Q: What does a Pourbaix diagram (r2SCAN, with tabulated energies of ions and oxides) give for Li4MgZr15N20 (P4/m) (pH: 7)?
A: The energy above the Pourbaix hull at pH = 7 and E = 1.23 V is 3.49 eV/atom, the dissolved plus gaseous atom fraction on an O- and H-free basis (pH = 7, E = 1.23 V) is 62 % and the Pilling–Bedworth ratio for the O-containing solids formed at pH 7 and 1.23 V is 1.2.

Q: What does a Pourbaix diagram (r2SCAN, with tabulated energies of ions and oxides) give for MnSe (P63mc) (pH: 7)?
A: The energy above the Pourbaix hull at pH = 7 and E = 1.23 V is 3.15 eV/atom, the dissolved plus gaseous atom fraction on an O- and H-free basis (pH = 7, E = 1.23 V) is 50 % and the Pilling–Bedworth ratio for the O-containing solids formed at pH 7 and 1.23 V is 0.5.

Task: estimate the a Pourbaix diagram (r2SCAN, with tabulated energies of ions and oxides) result for Sc4Nd3CaTe8 (#166) (pH: 7).
Answer: energy above the Pourbaix hull at pH = 7 and E = 1.23 V 5.15 eV/atom, dissolved plus gaseous atom fraction on an O- and H-free basis (pH = 7, E = 1.23 V) 34 % and Pilling–Bedworth ratio for the O-containing solids formed at pH 7 and 1.23 V 0.9

Q: What does a Pourbaix diagram (r2SCAN, with tabulated energies of ions and oxides) give for GeO2 (#31) (pH: 7)?
A: The energy above the Pourbaix hull at pH = 7 and E = 1.23 V is 0.05 eV/atom, the dissolved plus gaseous atom fraction on an O- and H-free basis (pH = 7, E = 1.23 V) is 100 % and the Pilling–Bedworth ratio for the O-containing solids formed at pH 7 and 1.23 V is 0.0.

Q: What does a Pourbaix diagram (r2SCAN, with tabulated energies of ions and oxides) give for Na4Li8Sn3Sb (Pm-3m) (pH: 7)?
A: The energy above the Pourbaix hull at pH = 7 and E = 1.23 V is 3.95 eV/atom, the dissolved plus gaseous atom fraction on an O- and H-free basis (pH = 7, E = 1.23 V) is 81 % and the Pilling–Bedworth ratio for the O-containing solids formed at pH 7 and 1.23 V is 0.3.

Q: What does a Pourbaix diagram (r2SCAN, with tabulated energies of ions and oxides) give for ZnCuSe2 (#156) (pH: 7)?
A: The energy above the Pourbaix hull at pH = 7 and E = 1.23 V is 2.35 eV/atom, the dissolved plus gaseous atom fraction on an O- and H-free basis (pH = 7, E = 1.23 V) is 75 % and the Pilling–Bedworth ratio for the O-containing solids formed at pH 7 and 1.23 V is 0.2.